C4H12Br4PtS2 (P21/c): calculated and measured properties

Volume
- calculated, r2SCAN+rVV10: 13.52 Å³/atom
- lab: 13.75 Å³/atom (100 K, diffraction)